{"compound": "Al2MgH8", "space_group": "C2/m, #12", "method": "r2SCAN meta-GGA", "theoretical density [g/cc]": 1.36, "formation energy with respect to competing phases [meV atom⁻¹]": 22, "E_coh per atom [eV/atom]": 2.61, "measured": "Al2MgH8 (P-3m1): density 1.1 g/cm³"}
{"compound": "CrScS3", "space_group": "R-3, #148", "method": "r2SCAN meta-GGA", "volume [Å3/atom]": 19.1}
{"compound": "AsF5", "space_group": "P63/mmc, #194", "method": "r2SCAN+rVV10", "volume [Å3/atom]": 13.7, "measured": "volume 15.42 Å³/atom (diffraction)"}
{"compound": "FeO2H", "space_group": "P212121, #19", "method": "DFT (PBE)", "largest atomic magnetic moment [μ_B]": 3.21, "net magnetization [T]": 0.00, "E(lowest non-FM order) − E(FM) [meV per magnetic atom]": -610, "measured": "FeO2H (Pnma): ordered moment 3.64 μB (for Fe, 64.8 K, neutron powder diffraction); FeO2H (α, goethite, Pnma): saturation magnetisation 0.0025 T (298 K, approximate, weak ferromagnetism of antiferromagnet)"}
{"compound": "Mn2Sc7S10", "space_group": "C2/m", "method": "r2SCAN+rVV10", "ΔH_f [eV/atom]": -1.97}
{"compound": "Pt7Mn", "space_group": "Fm-3m, #225", "method": "r2SCAN meta-GGA", "largest atomic magnetic moment [μ_B]": 4.20, "net magnetization [T]": 0.00, "Fermi-level spin polarization magnitude [%]": 0.0, "E(lowest non-FM order) − E(FM) [meV per magnetic atom]": -46}
{"compound": "alpha-VNaO2", "method": "HSE06 hybrid DFT", "band gap narrowing due to parallel spin alignment (HSE06) [eV]": -0.12, "E_g (HSE06, FM) [eV]": 2.52}
{"compound": "LiBeF3", "space_group": "P212121", "method": "DFT (PBE)", "volume [Å3/atom]": 12.2}